Computed values

Ag16Sn7TcTe8S16 (space group Fmm2); r²SCAN+rVV10; enthalpy of formation -0.22 eV atom⁻¹
HgZn7Ge8Te8O48 (space group P312); PBE0; enthalpy of formation -1.28 eV atom⁻¹
AgInTe2 (space group I-42d); HSE06+D3; enthalpy of formation -0.30 eV atom⁻¹; vs experiment: formation enthalpy = -123 kJ/mol
AgCd2GaO4 (space group I-42m); DFT-r2SCAN; enthalpy of formation -1.26 eV atom⁻¹
scheelite-type CaMoO4 (space group I4_1/a), non-spin-polarized; DFT-r2SCAN; enthalpy of formation -2.75 eV atom⁻¹; vs experiment: CaMoO4 (I41/a): formation enthalpy = -1541.4 kJ/mol (single crystal, 298 K)
Ba7SrCa8La8Bi8O48 (space group F222); r²SCANh; enthalpy of formation -2.60 eV atom⁻¹
Ti4In3 (space group P63/m); DFT-r2SCAN; enthalpy of formation -0.16 eV atom⁻¹
Nd2TeS2 (space group P-3m1); r²SCAN+rVV10; enthalpy of formation -2.19 eV atom⁻¹
Ca3Au3In (space group Pnma); DFT-r2SCAN; enthalpy of formation -0.82 eV atom⁻¹
ZnV2O6 (space group C2/c); r²SCAN+U; enthalpy of formation -2.21 eV atom⁻¹
TiVO3 (space group R3c); r²SCAN+U+rVV10; enthalpy of formation -2.90 eV atom⁻¹
cubic perovskite ScRh3B; r²SCAN+rVV10; enthalpy of formation -0.79 eV atom⁻¹
AlSiTe3 (space group P-31m); DFT-HSE06; enthalpy of formation -0.36 eV atom⁻¹
ordered Mg0.2Cd0.8S (space group I-4m2); r²SCAN+rVV10; enthalpy of formation -0.95 eV atom⁻¹
AgCuZnSnTe4 (space group I-4); r²SCAN+rVV10; enthalpy of formation -0.23 eV atom⁻¹
CaNi4O6 (space group Cmcm); DFT-r2SCAN; enthalpy of formation -1.48 eV atom⁻¹
lautite (CuAsS); DFT-r2SCAN; enthalpy of formation -0.24 eV atom⁻¹; vs experiment: formation enthalpy = -64.3 kJ/mol (at 298 K, by electromotive force measurements)
GaAlAsP (space group I2_12_12_1); DFT-r2SCAN; enthalpy of formation -0.58 eV atom⁻¹
Li2AuGe (space group F-43m); r²SCAN+rVV10; enthalpy of formation -0.48 eV atom⁻¹
Ca3Zn3Ga2 (space group Cmcm); DFT-r2SCAN; enthalpy of formation -0.42 eV atom⁻¹
In32O47Se (space group C2); r²SCANh; enthalpy of formation -1.78 eV atom⁻¹
TmAgSn (space group P6_3mc); r²SCAN+rVV10; enthalpy of formation -0.65 eV atom⁻¹
LaMgGa (space group P-62m); DFT-r2SCAN; enthalpy of formation -0.55 eV atom⁻¹
YZr4N5 (space group C2/m); DFT-r2SCAN; enthalpy of formation -1.94 eV atom⁻¹